Computed values

MgZnSnO4 (space group Imma, no. 74), Bi dopant on a Sn site, 1 in 4
functional: DFT-PBE
remark: doubtful: it includes the strain energy of another functional's geometry
substitution energy: 2.73 eV

W3MoSi8 (space group Cmmm, no. 65), Al dopant on a Si site (next to 1 Mo, 5 Si and 4 W), 1 in 24
functional: DFT-PBE
lattice constant a: 4.563 Å
lattice constant b: 7.903 Å
lattice constant c: 9.122 Å
mean distance from the doped site to its 10 nearest neighbours: 2.653 Å
change in volume per atom: 0.394 %

HfVSi4 (space group Pm, no. 6)
functional: r2SCAN+D3(BJ)
volume: 14.3 Å³ per atom

WMoO6 (space group P4mm)
functional: DFT-PBEsol
lattice constant a: 5.285 Å
lattice constant c: 3.974 Å

LaH3 (lanthanum trihydride) (space group Fm-3m, no. 225), (110) slab, 5.9 Å film
functional: DFT-PBE
distance between the film's outermost nuclei: 4.193 Å
shortest distance between two atoms: 2.172 Å

thortveitite-type yttrium disilicate
functional: DFT-PBE
density: 3.919 g/cm³
mean distance to the nearest neighbour: 1.755 Å
lattice constant a: 6.917 Å
lattice constant b: 9.065 Å
lattice constant c: 4.780 Å
β of the conventional cell: 102.0 °
observed: density 4.02 g/cm³ (β, theoretical (X-ray) density), a = 6.873, b = 8.97, c = 4.718 Å (298 K, on the paper's own axes)

antifluorite potassium oxide
functional: DFT-PBEsol
formation energy: -1.06 eV per atom
observed: formation enthalpy -363 kJ/mol (cubic)

Ge11AsSi4 (space group Cm), close pair
functional: DFT (LDA)
theoretical gap between filled and empty levels: 0.000 eV

(010)-oriented RbAgHfTe3 surface (space group P21/m, no. 11), 12.5 Å film
functional: MACE-MPA-0+D3(BJ) (machine-learned potential)
surface energy: 0.52 J/m²

Si2GeSn (space group P3m1), (11-20) surface, 6.1 Å film, hydrogen-capped
functional: DFT-r2SCAN
electron affinity: 3.13 eV

(010)-oriented Al4P2AsSb surface (space group Cm, no. 8), 6.1 Å film
functional: PBE+D3(BJ)
remark: doubtful: it includes the strain energy of another functional's geometry
surface energy: 0.99 J/m²

BiSb3Te6 (space group Cm, no. 8), free-standing 2D crystal, 1 layer
functional: PBE+D3(BJ)
remark: doubtful
hole mass (harmonic mean over directions): 0.270 m_e

NbTa2TiO8 (space group P-1, no. 2)
functional: DFT-PBEsol
mean distance from Ta to its 6 nearest neighbours: 2.017 Å

WSSe (space group Pm, no. 6), free-standing 2D crystal, 2 layers
functional: optB88-vdW
remark: doubtful
ionization energy: 5.16 eV

(11-20)-oriented wurtzite aluminum antimonide surface, 10.9 Å film
functional: PBE+D2
ionization energy: 4.97 eV
observed: AlSb (F-43m): ionisation energy 5.2 eV

Cd3ZnSeS3 (space group Pmm2, no. 25), As dopant on a S site (next to 3 Cd and 1 Zn), 1 in 12
functional: DFT-PBE
substitution energy: 2.25 eV

(11-20)-oriented BaCa2S3 surface (space group P-3m1, no. 164), 6.2 Å film
functional: HSE06@PBE
theoretical band gap: 2.53 eV

(11-20)-oriented NiFe surface (space group P-6m2, no. 187), 3.7 Å film
functional: DFT-PBEsol
work function: 4.40 eV

MgZnF4 (space group Cmmm, no. 65), neutral Zn on the Mg site, 24-atom cell
functional: DFT (LDA)
theoretical widest gap near the Fermi level: 4.349 eV
theoretical gap between filled and empty levels: 4.349 eV

(11-20)-oriented wurtzite beryllium oxide surface (space group P63mc, no. 186), 13.5 Å film
functional: DFT-PBEsol
electron affinity: 1.24 eV
observed: BeO (P63mc): electron affinity 1.5 eV

WN (tungsten mononitride) (space group P-3m1, no. 164), neutral W vacancy, 36-atom cell
functional: DFT-PBEsol
mean outward shift of the defect site's first shell of neighbours: -0.011 Å
largest shift of a host atom: 0.178 Å

CdSnAs2 (cadmium tin arsenide) (space group R-3m, no. 166)
functional: DFT-r2SCAN
lattice constant a: 3.997 Å
lattice constant c: 19.80 Å
density: 6.928 g/cm³
mean distance to the nearest neighbour: 2.828 Å
shortest distance between two atoms: 2.819 Å
observed: CdSnAs2 (chalcopyrite, I-42d): density 5.72 g/cm³

(110)-oriented Mg2PdZn surface (space group P4/mmm, no. 123), 4.5 Å film
functional: DFT-PBEsol
surface energy: 1.04 J/m²

cubic potassium zinc fluoride, Ga dopant on a Zn site, 25% Ga
functional: DFT (LDA)
remark: doubtful
net spin moment of the cell: 0.406 μB
largest spin moment on one atom: 0.314 μB

Al4TeSeS2 (space group P3m1), Ge substituting for Al (site 3 of 4), 1 in 16
functional: PBEsol+D3(BJ)
theoretical widest gap near the Fermi level: 0.357 eV
theoretical gap between filled and empty levels: 0.000 eV

Cu2SeTe (space group Pmm2, no. 25)
functional: revPBE+D3(BJ)
density of states within about 0.2 eV of the Fermi level: 0.444 states/eV per atom
mean Fermi velocity: 5.255 10⁵ m/s

Ti3Rh5 (space group Pbam, no. 55), Hf dopant on a Ti site (12-fold site), 8.33% Hf
functional: DFT-PBE
lattice constant a: 5.430 Å
lattice constant b: 10.54 Å
lattice constant c: 4.129 Å
mean distance from the doped site to its 12 nearest neighbours: 2.826 Å
change in volume per atom: 0.970 %

BC8 carbon
functional: PBE0@PBE
theoretical band gap: 4.31 eV
observed: C (phase not stated): band gap 5.5 eV (293 K, insulating carbon)

CuSe2 (copper diselenide) (space group Pnnm, no. 58)
functional: rVV10
remark: doubtful: it includes the strain energy of another functional's geometry
formation energy: -0.05 eV per atom
observed: formation enthalpy -39.31 kJ/mol (powder, 298.15 K, EMF)

TiZrO4 (space group Pc, no. 7)
functional: DFT-PBEsol
volume: 10.8 Å³ per atom

ScTaRuFe (space group P4mm)
functional: SevenNet-l3i5 (machine-learned potential)
bulk modulus: 137 GPa

(010)-oriented marcasite-type osmium diphosphide surface, 8.8 Å film
functional: DFT-r2SCAN
electron affinity: 5.12 eV